Computed values

HSE06 gives ordered ScSI0.5Cl0.5 [#25] a calculated E_g of 2.60 eV. r²SCANh gives lutetium hafnium oxide (Lu2Hf5O13) [#2] a calculated E_g of 5.64 eV. PBE predicts that LaIr [Pm-3m] has a mass density of 11.82 g cm⁻³, an E_coh of 6.34 eV per atom and an electronic density of states at the Fermi level N(E_F) of 0.50 per eV per atom. r²SCAN+U gives calcium aluminum molybdenum oxide (Ca2AlMoO6) [#14] an enthalpy of formation of -2.98 eV per atom. a learned potential, at 300 K with vibrations, on a structure that the potential relaxed and DFT didn't predicts that Rb5I3BrCl [R3m] has a volume at 300 K from a machine-learned potential including vibrational effects of 44.71 Å³ per atom. r2SCAN predicts that CsBeF3 [Pnma] has an ε_p of occupied Cs states of -4.15 eV and a p-band separation ΔE = E_bottom(F p) − E_top(Cs p) of -0.97 eV. r2SCAN gives rubidium iron fluoride (RbFeF3) [#123] a cell volume per atom of 14.5 Å³ per atom. r2SCAN gives As1 B2 Mo1 Ti4 [#140] an enthalpy of formation of -0.85 eV per atom. r²SCAN+rVV10 predicts that rubidium magnesium hafnium oxide (Rb2MgHfO4) [#10] has a mass density of 6.31 g cm⁻³, a signed distance to the hull of all other phases (positive above) of 97 meV per atom and an E_coh of 5.41 eV per atom. r²SCAN+rVV10 predicts that cesium copper iron oxide (Cs2CuFeO4) [#82] has a net magnetic moment μ of 0.38 μB per atom. HSE06 gives gold chloride (AuCl) [#63] a calculated E_g of 2.85 eV. Measurements on FeTiO3 (R-3) find a volume of 10.53 Å³/atom (diffraction). r²SCAN+U+rVV10 predicts that iron titanium oxide (FeTiO3) [#2] has a cell volume per atom of 10.5 Å³ per atom.